Al2Cu (P4/mmm)
functional: vdW-DF-C09
volume: 16.3 Å³ per atom
experimental value: Al2Cu (I4/mcm): volume 14.96 Å³/atom (diffraction)

NbTa$_{2}$AsO$_{10}$ (Pm)
functional: PET-OMat-S (machine-learned potential)
volume: 13.7 Å³ per atom

SrHfNi2Sb2 (R3m)
functional: MACE-MPA-0 (machine-learned potential)
volume: 22.6 Å³ per atom

LuYO$_{3}$ (P3m1)
functional: GGA-PBE
volume: 13.1 Å³ per atom

D88 Zr$_{5}$Si$_{3}$
functional: GGA-PBE
volume: 19.3 Å³ per atom
experimental value: volume 18.71 Å³/atom (diffraction)

In3GaTe2Se2 (C2), +2.25% biaxial strain in the (010) plane
functional: GGA-PBEsol
volume: 28.6 Å³ per atom

MoWTaN$_{3}$ (R3), +0.75% biaxial strain in the (0001) plane
functional: PET-MAD-S 1.6 (machine-learned potential)
volume: 10.4 Å³ per atom

PdSr$_{4}$O$_{6}$ (R-3c)
functional: GGA-PBE
volume: 15.2 Å³ per atom